Relaxed structures from a DFT study of interstitial Fe in NbO2 (I41/a)

They can include metastable forms and reference structures, such as a clean host or a free molecule. Learned potentials proposed many of the starting structures, and made any amorphous part.

A periodic cell (FeNb32O64, charge +2, atomic moments summing to 3.9 μB), relaxed in r2SCAN with forces of up to 0.13 eV/Å left:
97
Lattice="-6.8629 -6.8629 -2.9952 -6.8629 6.8629 -2.9952 0 0 -11.981" pbc="T T T"
Nb -11.776 -1.616 -16.561
O -12.056 0.333 -16.6
O -10.195 1.551 -15.089
O -10.589 -1.59 -14.964
Nb -8.599 -1.394 -14.971
O -7.08 -5.053 -14.883
Nb -8.582 5.137 -14.875
O -7.018 1.867 -14.814
Nb -8.671 1.444 -13.675
Nb -8.663 -4.98 -13.589
Nb -5.128 -1.701 -13.619
O -8.628 -3.045 -13.451
O -12.037 0.278 -13.51
O -5.181 0.283 -13.451
O -5.001 3.158 -13.504
O -8.964 3.548 -13.524
Fe -6.982 3.613 -13.476
O -5.156 -3.693 -13.255
Nb -12.011 -1.69 -13.287
O -8.518 -0.458 -13.224
Nb -8.562 5.075 -12.154
O -3.232 1.685 -12.118
O -7.229 1.889 -12.078
O -6.514 5.083 -12.092
O -7.271 -5.195 -12.047
Nb -5.328 -5.211 -11.97
O -6.521 -1.782 -11.984
O -10.452 -1.748 -12.011
O -3.751 -1.668 -11.993
O -9.967 1.603 -12.014
Nb -5.22 1.661 -11.867
Nb -11.907 1.647 -11.805
Nb -8.432 -1.805 -11.666
O -5.138 3.243 -10.646
O -5.152 -3.824 -10.499
Nb -4.996 -1.855 -10.453
O -8.538 -0.228 -10.461
O -1.818 -0.231 -10.453
O -5.212 0.17 -10.503
O -8.652 3.805 -10.458
O -8.584 -3.27 -10.387
O -12.001 0.118 -10.426
Nb -8.634 1.852 -10.369
O -6.555 -1.754 -9.23
Nb -5.055 1.748 -9.156
O -7.012 -5.251 -9.058
O -10.572 -1.71 -9.018
O -7.085 1.818 -8.972
O -6.707 5.173 -8.999
Nb -8.528 -1.718 -8.856
O -3.797 -1.722 -8.934
O -3.132 1.722 -8.914
O -10.118 1.751 -8.912
O -1.7 -0.417 -7.675
Nb -5.127 4.957 -7.665
O -5.268 0.326 -7.571
Nb -8.584 1.891 -7.61
O -5.189 -3.617 -7.546
O -8.596 -3.323 -7.532
Nb -11.926 -1.557 -7.524
Nb -5.408 -1.584 -7.475
O -8.587 -0.127 -7.484
O -8.588 3.872 -7.473
O -12.016 0.394 -7.387
O -5.172 3.049 -7.445
Nb -1.752 1.53 -7.282
Nb -8.395 -1.757 -6.271
Nb -5.273 -5.166 -6.193
O -7.206 -5.162 -5.967
O -10.453 -1.693 -6.044
O -3.815 -1.624 -6.025
O -3.344 1.636 -6.047
O -7.24 1.763 -5.999
O -6.469 5.107 -6.004
Nb -1.876 -1.415 -5.94
O -9.961 1.824 -5.906
O -6.48 -1.775 -5.805
Nb -5.291 1.725 -5.784
Nb -8.425 5.099 -5.703
O -8.561 -0.389 -4.724
Nb -1.724 1.539 -4.69
O -5.14 -3.787 -4.623
O -8.585 -3.03 -4.477
O -5.222 0.158 -4.478
Nb -8.538 -4.953 -4.372
O -5.117 3.264 -4.399
O -8.502 3.638 -4.381
Nb -8.547 1.545 -4.288
Nb -5.081 -1.841 -4.242
O -1.665 -0.405 -4.24
Nb -4.968 1.683 -3.12
Nb -5.025 -4.914 -2.966
O -6.683 -1.705 -2.986
O -3.04 1.639 -2.954
O -3.519 -1.737 -2.949
O -6.519 5.083 -2.929
O -1.582 -0.257 -1.437

A periodic cell (FeNb32O64, charge +4), relaxed in r2SCAN with forces of up to 0.15 eV/Å left:
97
Lattice="-6.8629 -6.8629 -2.9952 -6.8629 6.8629 -2.9952 0 0 -11.981" pbc="T T T"
O -12.057 0.16 -16.498
O -10.625 -1.695 -15.073
O -7.046 -5.112 -15.047
O -10.125 1.634 -14.957
O -7.049 1.762 -15.043
O -6.765 5.013 -14.892
Nb -8.703 -1.748 -14.811
Nb -5.157 -1.509 -13.659
Nb -8.57 1.785 -13.686
Nb -5.127 4.996 -13.697
O -8.553 -0.191 -13.461
O -5.192 0.413 -13.506
O -8.778 3.793 -13.476
O -5.141 -3.612 -13.433
O -8.573 -3.282 -13.445
Nb -11.931 -1.55 -13.395
O -11.968 0.382 -13.39
O -5.114 3.038 -13.315
Nb -5.311 -5.189 -12.18
Nb -8.503 -1.734 -12.172
Nb -1.81 -1.69 -12.192
O -7.234 1.764 -12.061
O -6.534 -1.754 -12.017
O -3.801 -1.633 -12.01
O -3.274 1.666 -11.98
O -9.938 1.768 -11.997
O -6.45 5.1 -11.953
O -7.226 -5.165 -11.93
O -10.459 -1.665 -11.829
Nb -5.304 1.722 -11.755
Nb -8.419 5.099 -11.848
O -5.096 -3.867 -10.591
Nb -12.01 -1.637 -10.601
Nb -1.709 1.537 -10.624
O -8.547 -3.102 -10.477
Nb -5.172 -1.815 -10.511
O -1.639 -0.379 -10.47
O -5.276 0.206 -10.496
O -8.438 -0.343 -10.418
O -11.96 0.368 -10.402
Nb -8.551 1.694 -10.366
O -5.134 3.242 -10.448
O -8.14 3.612 -10.28
Fe -3.579 -3.217 -9.353
O -7.096 -5.089 -9.051
O -3.682 -1.38 -9.15
Nb -5.046 1.696 -9.071
O -6.472 -1.812 -8.962
O -10.604 -1.709 -8.951
Nb -8.69 -1.722 -9.031
O -10.113 1.706 -9.035
O -3.088 1.682 -8.981
O -6.606 5.307 -8.966
Nb -5.131 -5.002 -8.824
O -7.047 1.57 -8.842
Nb -4.952 -1.94 -7.603
Nb -8.602 1.815 -7.633
O -8.499 -3.069 -7.524
O -8.525 -0.408 -7.529
O -1.67 -0.23 -7.544
O -5.071 0.146 -7.532
O -5.18 3.182 -7.506
O -8.578 3.738 -7.525
O -12.09 0.183 -7.381
Nb -1.78 1.756 -7.336
O -5.428 -3.886 -7.212
Nb -5.295 1.614 -6.271
O -10.419 -1.739 -6.065
O -6.453 -1.74 -6.058
Nb -1.771 -1.707 -6.11
O -9.951 1.59 -6.065
O -7.243 -5.219 -5.97
O -3.753 -1.781 -5.971
Nb -8.418 -1.687 -5.962
O -7.237 1.65 -6.004
O -6.531 5.173 -6.042
O -3.274 1.748 -5.93
Nb -8.463 5.159 -5.883
Nb -11.89 1.718 -5.836
Nb -5.306 -5.207 -5.666
O -5.212 3.038 -4.757
Nb -1.737 1.65 -4.602
O -8.681 3.612 -4.608
O -5.139 -3.684 -4.454
O -8.583 -3.098 -4.546
O -8.535 -0.354 -4.525
O -1.728 -0.287 -4.52
O -5.15 0.396 -4.53
Nb -5.172 -1.55 -4.388
Nb -8.616 1.652 -4.375
Nb -8.611 -5.073 -4.312
Nb -5.174 4.986 -4.313
O -6.683 -1.72 -3.086
O -3.651 -1.678 -3.093
O -3.119 1.797 -3.026
Nb -5.037 2.061 -3.048
O -1.788 -0.175 -1.616

A periodic cell (FeNb32O64), relaxed in r2SCAN with forces of up to 0.19 eV/Å left:
97
Lattice="-6.8629 -6.8629 -2.9952 -6.8629 6.8629 -2.9952 0 0 -11.981" pbc="T T T"
O -12.118 0.204 -16.529
O -10.67 -1.628 -15.023
O -10.117 1.712 -14.964
O -6.985 1.747 -14.979
O -7.215 -5.097 -14.921
Nb -8.739 -1.598 -14.816
Nb -5.211 -1.628 -13.676
Nb -8.538 1.88 -13.676
O -8.658 -3.181 -13.568
Nb -5.148 4.999 -13.635
O -11.981 0.308 -13.505
O -5.179 0.326 -13.525
O -5.119 3.072 -13.534
O -5.161 -3.614 -13.356
O -8.546 -0.123 -13.379
O -8.572 3.814 -13.435
Nb -12.036 -1.646 -13.317
O -3.033 1.618 -12.172
Nb -5.279 -5.184 -12.121
Nb -8.45 -1.692 -12.13
Nb -1.821 -1.74 -12.119
O -9.891 1.747 -12.054
O -7.257 -5.187 -11.99
O -6.541 -1.812 -11.997
O -3.811 -1.67 -12.001
O -7.234 1.79 -11.962
O -6.505 5.133 -12.002
O -10.483 -1.767 -11.941
Nb -5.224 1.715 -11.92
Nb -11.819 1.677 -11.846
Nb -8.453 5.152 -11.778
Fe -3.652 0.137 -11.019
O -5.486 0.111 -10.652
O -5.017 3.219 -10.562
O -5.183 -3.855 -10.503
O -8.483 -3.03 -10.474
O -1.73 -0.371 -10.49
O -11.991 0.116 -10.482
O -8.621 -0.358 -10.448
Nb -8.571 1.584 -10.405
Nb -1.928 1.677 -10.389
O -8.622 3.627 -10.417
Nb -5.171 -1.878 -10.286
Nb -8.524 -4.963 -10.247
Nb -4.967 1.596 -9.21
Nb -11.974 1.656 -9.195
O -10.653 -1.759 -9.022
O -3.604 -1.827 -8.993
O -6.707 -1.747 -8.95
O -7.023 1.703 -9.044
O -6.993 -5.169 -8.948
O -10.059 1.698 -8.852
O -6.711 5.141 -8.919
Nb -8.717 -1.746 -8.809
O -3.023 2.047 -8.794
Nb -8.494 1.892 -7.653
Nb -5.145 -1.623 -7.625
O -1.762 -0.117 -7.553
Nb -5.153 4.928 -7.649
O -5.12 -3.646 -7.457
O -8.584 -0.162 -7.487
O -12.043 0.339 -7.464
O -5.02 0.335 -7.507
O -5.19 3.009 -7.519
O -8.571 3.809 -7.475
O -8.584 -3.272 -7.348
Nb -11.974 -1.592 -7.339
Nb -8.441 -1.665 -6.148
Nb -1.861 -1.647 -6.149
O -7.143 -5.216 -5.997
O -6.508 -1.711 -5.969
O -9.994 1.748 -6.012
O -7.199 1.676 -6.025
O -3.222 1.759 -6.021
O -6.485 5.139 -5.993
O -3.784 -1.752 -5.94
O -10.463 -1.721 -5.911
Nb -5.254 1.682 -5.864
Nb -11.898 1.762 -5.868
Nb -8.428 5.184 -5.831
O -5.252 -3.833 -4.56
O -8.611 -0.298 -4.554
O -5.121 0.138 -4.566
Nb -1.699 1.602 -4.629
O -5.099 3.235 -4.552
O -8.587 3.608 -4.616
Nb -8.39 -4.941 -4.511
O -8.588 -3.041 -4.449
O -1.755 -0.33 -4.439
Nb -5.151 -1.894 -4.332
Nb -8.571 1.629 -4.336
Nb -4.984 1.674 -3.209
O -6.734 -1.667 -3.097
O -3.618 -1.724 -2.999
O -6.667 5.043 -3.019
O -3.032 1.701 -2.914
O -1.641 -0.191 -1.46

A periodic cell (FeNb32O64, charge +1, atomic moments summing to 3 μB), relaxed in r2SCAN with forces of up to 0.16 eV/Å left:
97
Lattice="-6.8629 -6.8629 -2.9952 -6.8629 6.8629 -2.9952 0 0 -11.981" pbc="T T T"
Nb -11.861 -1.627 -16.6
O -12.115 0.331 -16.623
O -10.203 1.531 -15.091
O -10.588 -1.594 -14.984
Nb -8.629 -1.387 -14.985
O -7.077 -5.026 -14.902
O -7.018 1.868 -14.828
Nb -8.666 1.443 -13.68
Nb -8.66 -4.972 -13.596
Nb -5.129 -1.696 -13.622
O -12.034 0.284 -13.509
O -5.182 0.288 -13.455
O -5.025 3.154 -13.522
O -8.962 3.529 -13.515
Fe -6.986 3.635 -13.489
O -8.63 -3.039 -13.448
O -5.152 -3.681 -13.25
Nb -12.003 -1.683 -13.293
O -8.517 -0.461 -13.234
Nb -8.56 5.083 -12.165
O -3.24 1.708 -12.118
O -7.226 1.886 -12.079
O -7.272 -5.172 -12.036
Nb -5.329 -5.216 -11.991
O -6.522 -1.782 -11.984
O -10.449 -1.744 -12.001
O -3.786 -1.665 -11.985
O -9.961 1.592 -12.009
O -6.514 5.059 -12.02
Nb -5.225 1.663 -11.862
Nb -1.777 -1.719 -11.842
Nb -11.899 1.643 -11.802
Nb -8.432 -1.804 -11.669
O -5.112 3.241 -10.631
O -5.145 -3.831 -10.498
O -8.535 -0.229 -10.467
O -5.209 0.162 -10.507
O -8.648 3.8 -10.452
O -8.586 -3.271 -10.392
Nb -5.038 -1.869 -10.407
O -1.784 -0.201 -10.443
O -12.007 0.115 -10.423
Nb -8.622 1.863 -10.368
O -6.605 -1.758 -9.217
Nb -5.044 1.74 -9.164
O -7.004 -5.246 -9.055
O -10.585 -1.717 -9.022
O -7.076 1.812 -8.97
O -6.703 5.161 -8.997
Nb -8.589 -1.716 -8.862
O -3.763 -1.723 -8.913
O -10.11 1.749 -8.919
O -3.124 1.716 -8.916
O -1.69 -0.414 -7.669
O -5.257 0.329 -7.572
Nb -8.577 1.902 -7.615
Nb -5.128 4.953 -7.647
O -5.178 -3.623 -7.542
O -8.581 -3.319 -7.536
Nb -5.349 -1.583 -7.498
O -8.566 -0.132 -7.486
O -5.166 3.043 -7.455
O -8.585 3.871 -7.458
Nb -11.915 -1.553 -7.407
O -11.997 0.404 -7.401
Nb -1.744 1.529 -7.279
Nb -8.388 -1.756 -6.268
Nb -5.271 -5.17 -6.191
O -7.204 -5.166 -5.966
O -10.399 -1.676 -6.002
O -3.796 -1.631 -6.019
O -3.337 1.626 -6.042
O -7.235 1.774 -6
O -6.462 5.099 -5.987
Nb -1.858 -1.406 -5.932
O -9.958 1.806 -5.919
O -6.467 -1.783 -5.835
Nb -5.289 1.72 -5.787
Nb -8.395 5.106 -5.671
O -8.514 -0.376 -4.728
Nb -1.718 1.534 -4.688
O -5.132 -3.788 -4.621
O -8.577 -3.03 -4.482
O -5.22 0.149 -4.485
Nb -8.541 -4.953 -4.371
O -5.08 3.251 -4.423
O -8.573 3.634 -4.379
Nb -8.547 1.554 -4.288
Nb -5.08 -1.847 -4.246
O -1.658 -0.409 -4.229
Nb -4.966 1.676 -3.129
O -6.602 5.065 -3.091
Nb -5.018 -4.914 -2.954
O -6.687 -1.711 -2.987
O -3.516 -1.726 -2.952
O -3.04 1.647 -2.965
O -1.624 -0.243 -1.429

A periodic cell (FeNb32O64, charge +3, atomic moments summing to 1.1 μB), relaxed in r2SCAN with forces of up to 0.25 eV/Å left:
97
Lattice="-6.8629 -6.8629 -2.9952 -6.8629 6.8629 -2.9952 0 0 -11.981" pbc="T T T"
O -12.061 0.347 -16.565
Nb -11.823 -1.637 -16.498
O -10.191 1.568 -15.056
Nb -8.611 -1.388 -14.971
O -7.075 -5.023 -14.891
O -10.614 -1.598 -14.948
Nb -8.5 5.165 -14.873
O -7.002 1.859 -14.807
Nb -8.657 1.459 -13.676
Nb -8.654 -4.974 -13.602
Nb -5.131 -1.702 -13.633
O -12.05 0.287 -13.494
O -5.165 0.284 -13.457
O -4.983 3.13 -13.476
O -8.899 3.568 -13.535
O -8.615 -3.022 -13.435
Fe -6.926 3.647 -13.436
O -5.143 -3.695 -13.252
Nb -12.026 -1.693 -13.273
O -8.543 -0.445 -13.22
Nb -8.562 5.106 -12.173
O -3.697 -1.666 -12.052
O -3.235 1.684 -12.087
O -7.224 1.87 -12.069
O -7.274 -5.166 -12.011
Nb -5.328 -5.211 -11.976
O -6.505 -1.773 -11.974
O -10.469 -1.743 -12.003
O -9.963 1.62 -12.007
O -6.484 5.133 -12.023
Nb -5.23 1.645 -11.865
Nb -11.898 1.652 -11.814
Nb -8.423 -1.808 -11.688
O -5.134 3.228 -10.631
O -5.148 -3.818 -10.481
Nb -4.902 -1.859 -10.532
O -8.526 -0.246 -10.452
O -5.198 0.157 -10.481
O -8.638 3.788 -10.478
O -8.6 -3.264 -10.394
O -1.754 -0.18 -10.442
O -12.008 0.113 -10.434
Nb -8.62 1.821 -10.357
O -6.483 -1.77 -9.232
Nb -5.058 1.727 -9.15
O -7.045 -5.229 -9.051
O -10.516 -1.702 -9.031
O -3.818 -1.726 -8.952
O -6.701 5.137 -8.996
O -3.132 1.724 -8.921
O -10.122 1.757 -8.937
O -7.082 1.811 -8.948
Nb -8.434 -1.731 -8.845
Nb -11.892 -1.566 -7.667
O -1.702 -0.417 -7.614
O -5.253 0.303 -7.553
Nb -8.605 1.861 -7.612
Nb -5.131 4.947 -7.649
O -5.195 -3.625 -7.544
O -8.613 -3.329 -7.495
Nb -5.487 -1.602 -7.473
O -8.619 -0.134 -7.484
O -8.592 3.851 -7.459
O -12.004 0.379 -7.418
O -5.149 3.039 -7.421
Nb -1.752 1.551 -7.314
Nb -8.451 -1.746 -6.255
Nb -5.29 -5.178 -6.196
O -10.588 -1.674 -6.065
O -7.219 -5.162 -5.961
O -3.842 -1.674 -6.038
O -3.303 1.602 -6.033
O -7.243 1.735 -5.994
O -6.51 5.123 -5.988
Nb -1.918 -1.56 -5.946
O -9.963 1.83 -5.901
O -6.529 -1.757 -5.791
Nb -5.306 1.703 -5.791
Nb -8.478 5.134 -5.681
O -8.638 -0.375 -4.719
Nb -1.728 1.557 -4.659
O -5.141 -3.8 -4.638
O -8.634 -3.007 -4.486
O -5.192 0.151 -4.476
Nb -8.558 -4.943 -4.359
O -5.087 3.261 -4.447
O -8.526 3.653 -4.376
Nb -5.111 -1.855 -4.252
O -1.668 -0.416 -4.318
Nb -8.55 1.565 -4.273
Nb -4.98 1.691 -3.137
Nb -5.029 -4.922 -2.971
O -6.703 -1.681 -2.993
O -3.539 -1.716 -2.984
O -3.045 1.639 -2.959
O -6.421 5.113 -3.023
O -1.608 -0.213 -1.434

A periodic cell (FeNb32O64, charge +3, atomic moments summing to 4.8 μB), relaxed in r2SCAN with forces of up to 0.20 eV/Å left:
97
Lattice="-6.8629 -6.8629 -2.9952 -6.8629 6.8629 -2.9952 0 0 -11.981" pbc="T T T"
Nb -11.77 -1.505 -16.491
O -12.035 0.388 -16.491
O -10.199 1.587 -15.052
Nb -8.582 -1.416 -14.968
O -7.106 -5.072 -14.948
O -10.606 -1.621 -14.945
Nb -8.514 5.132 -14.886
O -7.01 1.854 -14.796
Nb -8.662 1.443 -13.668
Nb -5.12 -1.9 -13.635
Nb -8.6 -4.994 -13.497
O -8.542 -3.033 -13.477
O -5.127 0.195 -13.492
O -8.917 3.552 -13.526
Fe -6.947 3.637 -13.474
O -12.037 0.16 -13.438
O -4.968 3.149 -13.44
O -5.184 -3.848 -13.245
O -8.526 -0.459 -13.225
Nb -5.187 1.567 -12.105
O -7.203 1.833 -12.052
Nb -8.578 5.072 -12.149
O -6.501 5.076 -12.084
O -7.243 -5.188 -11.99
O -10.421 -1.811 -12.026
O -6.492 -1.746 -11.974
O -3.71 -1.702 -12.037
O -9.967 1.622 -12.043
O -3.122 1.688 -12.007
Nb -11.921 1.692 -11.857
Nb -5.285 -5.215 -11.7
Nb -8.452 -1.797 -11.673
O -5.112 3.035 -10.701
O -5.132 -3.698 -10.457
Nb -4.967 -1.643 -10.518
O -8.573 -0.239 -10.463
O -1.766 -0.236 -10.472
O -12.004 0.125 -10.508
O -5.107 0.373 -10.502
O -8.685 3.81 -10.485
O -8.562 -3.259 -10.374
Nb -8.669 1.829 -10.391
Nb -5.153 4.964 -10.272
O -6.5 -1.642 -9.235
O -7.039 -5.234 -9.05
O -7.098 1.854 -9.104
O -10.542 -1.695 -9.047
O -3.821 -1.689 -8.957
O -3.141 1.829 -9.01
O -6.749 5.188 -9.039
O -10.12 1.784 -8.896
Nb -5.113 1.977 -8.93
Nb -8.448 -1.723 -8.844
Nb -11.902 -1.57 -7.687
O -1.766 -0.403 -7.698
Nb -5.141 4.967 -7.704
O -5.3 0.386 -7.557
Nb -8.589 1.876 -7.594
O -5.257 -3.603 -7.519
O -8.648 -3.328 -7.518
Nb -5.423 -1.571 -7.461
O -8.578 -0.128 -7.514
O -8.553 3.862 -7.504
O -12.013 0.365 -7.434
Nb -1.784 1.535 -7.284
O -5.209 3.041 -7.254
Nb -8.431 -1.757 -6.268
Nb -5.236 -5.197 -6.228
O -10.592 -1.667 -6.053
O -7.211 -5.168 -5.993
O -3.847 -1.622 -6.031
Nb -1.88 -1.435 -5.955
O -3.369 1.619 -6.043
O -7.26 1.722 -5.975
O -9.973 1.831 -5.953
O -6.502 5.149 -6
O -6.514 -1.722 -5.792
Nb -5.309 1.67 -5.71
Nb -8.484 5.102 -5.718
O -5.189 -3.836 -4.676
O -8.664 -0.397 -4.722
Nb -1.744 1.535 -4.704
O -8.591 -3.034 -4.483
Nb -8.518 -4.977 -4.449
O -5.191 0.141 -4.387
O -5.113 3.263 -4.422
O -8.476 3.63 -4.392
Nb -8.573 1.543 -4.283
Nb -5.109 -1.897 -4.249
O -1.706 -0.407 -4.248
Nb -4.983 1.704 -3.089
Nb -5.056 -4.869 -2.982
O -3.532 -1.801 -2.982
O -6.686 -1.673 -2.975
O -3.042 1.638 -2.932
O -6.43 5.109 -2.935
O -1.597 -0.262 -1.436

A periodic cell (FeNb32O64, charge +6), relaxed in r2SCAN with forces of up to 0.17 eV/Å left:
97
Lattice="-6.8629 -6.8629 -2.9952 -6.8629 6.8629 -2.9952 0 0 -11.981" pbc="T T T"
Nb -12.055 -1.545 -16.646
O -12.008 0.42 -16.476
O -6.972 -4.955 -14.973
Nb -8.686 -1.977 -15.033
O -10.725 -1.769 -14.981
O -10.074 1.639 -15.045
Nb -8.574 -4.983 -13.658
Nb -5.157 -1.838 -13.68
Nb -8.569 1.568 -13.649
O -8.641 -0.42 -13.48
O -12.026 0.222 -13.469
O -5.183 0.197 -13.549
O -5.221 3.256 -13.483
O -8.488 3.607 -13.423
O -5.075 -3.798 -13.272
O -8.722 -3.009 -13.3
Nb -5.222 1.684 -12.23
Nb -8.515 5.198 -12.172
O -3.77 -1.702 -12.079
O -10.053 1.745 -12.13
O -7.223 -5.118 -11.967
O -10.709 -1.857 -12.009
O -6.504 -1.683 -11.952
O -7.224 1.534 -11.979
O -6.512 5.234 -11.987
O -3.321 1.8 -11.862
Nb -5.284 -5.171 -11.809
Nb -8.407 -1.689 -11.833
Nb -1.84 -1.712 -11.823
O -11.97 0.079 -10.597
Nb -8.688 1.721 -10.626
O -8.549 3.824 -10.603
O -5.103 -3.68 -10.5
O -8.604 -3.144 -10.505
O -8.851 -0.312 -10.528
O -1.674 -0.142 -10.493
O -5.051 0.327 -10.496
O -5.379 3.04 -10.548
Nb -5.101 5.102 -10.45
Nb -4.983 -1.659 -10.406
Fe -7.101 3.122 -9.431
O -7.194 -5.142 -9.198
O -6.565 -1.602 -9.166
O -7.215 1.298 -9.166
O -10.538 -1.789 -8.976
Nb -5.151 1.681 -8.963
O -9.965 1.784 -9.006
O -3.118 1.752 -9.001
O -6.536 4.965 -8.976
Nb -5.204 -5.163 -8.857
Nb -8.513 -1.693 -8.888
Nb -8.704 5.017 -8.894
O -3.632 -1.616 -8.816
Nb -8.465 1.923 -7.616
O -5.221 -3.583 -7.514
O -8.439 -3.247 -7.539
Nb -5.198 -1.64 -7.535
O -8.596 -0.13 -7.529
O -11.928 0.415 -7.471
Nb -1.878 1.605 -7.48
Nb -8.278 -5.255 -7.435
Nb -11.987 -1.508 -7.443
O -1.682 -0.355 -7.426
O -5.19 0.397 -7.445
O -4.937 2.995 -7.377
Nb -5.106 5.036 -7.311
O -8.76 3.926 -7.245
Nb -5.201 -5.188 -6.232
Nb -8.486 -1.66 -6.235
O -3.78 -1.717 -6.02
O -10.536 -1.638 -5.954
O -9.883 1.842 -6.034
O -7.143 1.786 -6.049
O -6.575 5.099 -5.999
O -6.54 -1.639 -5.926
O -3.059 1.64 -5.921
O -7.165 -5.209 -5.789
Nb -5.153 1.745 -5.748
O -5.073 -3.784 -4.728
O -8.689 -3.051 -4.724
O -8.605 -0.388 -4.472
O -1.541 -0.364 -4.51
O -5.124 0.248 -4.482
O -5.103 3.227 -4.483
Nb -8.574 1.563 -4.403
O -8.557 3.7 -4.429
Nb -8.598 -4.994 -4.259
Nb -5.162 -1.825 -4.311
O -7.041 1.671 -3.107
O -2.997 1.682 -3.081
Nb -5.005 -4.832 -3.024
O -6.767 -1.879 -2.984
O -3.607 -1.567 -3.025
O -6.639 5.228 -3.045
Nb -4.952 1.742 -2.936
Nb -1.706 -1.659 -2.665
O -1.731 -0.187 -1.357

A periodic cell (FeNb32O64, charge +6), relaxed in HSE06 with forces of up to 0.15 eV/Å left:
97
Lattice="-6.8629 -6.8629 -2.9952 -6.8629 6.8629 -2.9952 0 0 -11.981" pbc="T T T"
Nb -12.02 -1.539 -16.678
O -11.994 0.418 -16.427
O -6.962 -4.965 -14.958
Nb -8.641 -2.016 -15.007
O -10.072 1.684 -15.027
O -7.069 1.695 -15.032
O -10.693 -1.781 -14.928
Nb -8.584 -4.984 -13.69
Nb -5.132 -1.838 -13.706
Nb -8.582 1.558 -13.697
O -5.209 0.203 -13.551
Nb -11.964 -1.721 -13.503
O -8.638 -0.432 -13.46
O -12.035 0.258 -13.463
O -5.197 3.25 -13.481
O -8.529 3.626 -13.45
O -5.097 -3.797 -13.267
O -8.703 -3.019 -13.29
Nb -5.24 1.69 -12.218
Nb -8.465 5.183 -12.2
O -7.213 -5.127 -11.975
O -10.8 -1.835 -12.015
O -6.51 -1.702 -11.973
O -3.764 -1.712 -12.018
O -7.263 1.588 -11.992
O -10.035 1.722 -12.039
O -6.506 5.219 -11.97
Nb -8.363 -1.69 -11.853
O -3.343 1.762 -11.883
Nb -5.316 -5.166 -11.833
Nb -1.877 -1.705 -11.813
O -8.767 -0.358 -10.552
O -11.996 0.072 -10.555
Nb -8.688 1.723 -10.602
O -8.532 3.827 -10.606
O -5.142 -3.734 -10.508
O -8.606 -3.08 -10.541
O -1.681 -0.168 -10.509
O -5.119 0.291 -10.458
O -5.369 3.056 -10.489
Nb -5.084 -1.671 -10.346
Fe -7.1 3.116 -9.413
O -7.227 -5.13 -9.188
O -7.255 1.307 -9.167
O -6.642 -1.66 -9.097
O -10.62 -1.765 -8.997
Nb -5.188 1.672 -8.975
O -3.12 1.739 -8.973
O -9.924 1.758 -9.033
O -6.528 4.964 -8.993
O -3.602 -1.657 -8.929
Nb -8.702 5.014 -8.921
Nb -5.231 -5.161 -8.807
Nb -8.592 -1.703 -8.83
Nb -5.139 -1.646 -7.624
Nb -8.478 1.931 -7.601
O -5.188 -3.564 -7.489
O -8.488 -3.24 -7.521
O -1.696 -0.342 -7.454
O -8.603 -0.158 -7.521
O -11.954 0.397 -7.51
O -5.172 0.392 -7.461
Nb -1.911 1.584 -7.5
Nb -8.215 -5.257 -7.447
O -4.958 2.978 -7.361
Nb -5.105 5.042 -7.368
Nb -11.993 -1.467 -7.338
O -8.741 3.958 -7.265
Nb -5.245 -5.165 -6.249
Nb -8.405 -1.671 -6.221
O -7.156 1.775 -6.074
O -10.517 -1.662 -5.985
O -3.727 -1.723 -6.016
O -3.008 1.655 -5.982
O -9.917 1.875 -6.031
O -6.51 5.1 -6.033
O -6.514 -1.651 -5.95
O -7.183 -5.153 -5.799
Nb -5.201 1.749 -5.779
O -5.063 -3.771 -4.717
O -8.663 -3.04 -4.689
O -8.6 -0.371 -4.472
O -1.541 -0.329 -4.524
O -5.114 0.326 -4.51
O -5.105 3.128 -4.526
O -8.527 3.776 -4.481
Nb -8.576 1.518 -4.365
Nb -5.127 -1.83 -4.295
Nb -8.593 -4.98 -4.236
Nb -5.005 -4.787 -3.024
O -6.752 -1.873 -2.993
O -3.571 -1.559 -3.003
O -3.003 1.69 -3.035
O -6.625 5.195 -3.031
Nb -4.903 1.736 -2.847
Nb -1.67 -1.657 -2.698
O -1.674 -0.233 -1.4
